Calculated properties

* monoclinic tungsten trioxide (P21/c): BLYP (remark: doubtful) mean atomic volume 15 Å³ per atom [observed: volume 13.22 Å³/atom (diffraction)]
* Cr3Si-type PtNb3, -1% uniaxial strain along [110]: PET-OMat-S (machine-learned potential) mean atomic volume 18 Å³ per atom [observed: unstrained PtNb3 (Pm-3n): volume 16.96 Å³/atom (diffraction)]